At the PBEsol level, CoU$_{2}$S$_{5}$ (C2/c) shows a lattice parameter a of 14.11 Å, a unit cell dimension b of 5.766 Å, a cell parameter along the c axis of 6.904 Å, a calculated density of 8.279 g/cm3, a mean nearest-neighbor separation of 2.444 Å and a lattice angle β of the conventional cell of 96.94 deg.
According to r2SCAN+D3(BJ), 3R-TaS$_{2}$ (uniaxial strain ε = +0.5% along [1-100]) has a lattice parameter a of 3.332 Å, a cell parameter along the c axis of 18.30 Å, a calculated density of 6.961 g/cm3, a mean nearest-neighbor separation of 2.466 Å, a shortest bond length from S to its first coordination sphere of 2.465 Å and a maximum first-shell bond length around sulfur of 2.473 Å. As measured, unstrained TaS2 (3-layer polytype, R3m) has a = 3.32, c = 17.94 Å (powder X-ray diffraction). As measured, unstrained TaS2 (trigonal) has a density of 7.1 g/cm³ (powder, pyknometric).
At the r²SCAN level, Fe6GaGe (P-6m2) shows a lattice parameter a of 5.171 Å, a cell parameter along the c axis of 4.224 Å, a calculated density of 8.105 g/cm3, a mean nearest-neighbor separation of 2.508 Å, a shortest bond length from Ge to its first coordination sphere of 2.586 Å and a maximum first-shell bond length around germanium of 2.620 Å.
According to r²SCAN, Bi$_{2}$Ba$_{3}$O$_{7}$ (I4/mmm) (biaxially strained by +3% in the (001) plane) has a lattice parameter a of 4.510 Å, a cell parameter along the c axis of 21.77 Å, a calculated density of 7.066 g/cm3, a mean nearest-neighbor separation of 2.336 Å, a maximum first-shell bond length around barium of 3.189 Å and a strain perpendicular to the (001) plane of -1.859 %.